{"compound": "YGa2N3", "space_group": "P3m1, #156", "method": "DFT (r2SCAN)", "volume [Å³/atom]": 13.5}
{"compound": "Au", "space_group": "Im-3m", "method": "revTPSS", "volume [Å³/atom]": 17.1, "observed": "Au (Fm-3m): volume 16.88 Å³/atom (293 K, diffraction)"}
{"compound": "CdZnSnGeO6", "space_group": "R3, #146", "system": "+5.4% shear strain between [0001] and [1-100]", "method": "HSE06@PBE", "computed smallest direct gap [eV]": 3.336}
{"compound": "Hf2Te2P", "system": "two-dimensional (2D) nanosheet", "method": "WC", "density of states within about 0.2 eV of the Fermi level [states/eV per atom]": 0.330}
{"compound": "Ca2FeNiO6", "space_group": "P4/mmm, #123", "method": "PET-OMat-S (machine-learned potential)", "bulk modulus [GPa]": 120}
{"compound": "Sr2RuSnO6", "space_group": "C2/m", "system": "+0.5% uniaxial strain along [100]", "method": "DFT (PBEsol)", "lattice constant a [Å]": 9.771, "lattice constant b [Å]": 5.599, "lattice constant c [Å]": 5.710, "density [g/cm³]": 6.419, "mean distance to the nearest neighbour [Å]": 2.095, "shortest distance from Sn to its first shell of neighbours [Å]": 2.062}
{"compound": "CsCeO2", "space_group": "P4/mmm, #123", "system": "-1% uniaxial strain along [001]", "method": "PET-OMat-S (machine-learned potential)", "volume [Å³/atom]": 23.5}
{"compound": "CuAl3", "space_group": "P4/mmm, #123", "method": "LAK", "computed band gap [eV]": 0.00}
{"compound": "Sr2CuO4", "space_group": "I4/mmm, #139", "method": "DFT-LDA", "volume [Å³/atom]": 12.4}
{"compound": "Mo2SSe2Te", "space_group": "Pm, #6", "system": "-1% uniaxial strain along [010]", "method": "rev-vdW-DF2", "volume [Å³/atom]": 21.0}
{"compound": "MgInAlO4", "space_group": "Imma, #74", "system": "-2.25% biaxial strain in the (001) plane", "method": "HSE06@PBE", "computed band gap [eV]": 4.53}
{"compound": "Mn3PtAs", "space_group": "P-4m2, #115", "method": "DFT (PBEsol)", "density of states within about 0.4 eV of the Fermi level [states/eV per atom]": 0.767}
{"compound": "CdCoMnO4", "space_group": "Pmmn", "method": "PBE+U", "energy of formation [eV/atom]": -1.54}
{"compound": "YGaAlN3", "space_group": "Cm, #8", "method": "DFT (PBE)", "lowest optical phonon at the zone centre (negative if imaginary) [cm⁻¹]": 132.7, "mean electronic relative permittivity": 5.847, "long-wavelength refractive index (mean over directions)": 2.418}
{"compound": "CoPd3Ge2Si2", "space_group": "Pm", "method": "DFT (r2SCAN)", "shortest distance from Si to its first shell of neighbours [Å]": 2.317, "longest distance from Si to its first shell of neighbours [Å]": 2.713}
{"compound": "Ti", "space_group": "Im-3m", "method": "optB88-vdW", "remark": "doubtful: the cell is unstable against strain in DFT", "elastic constant C11 [GPa]": 97.19, "elastic constant C12 [GPa]": 115.1, "elastic constant C44 [GPa]": 35.94}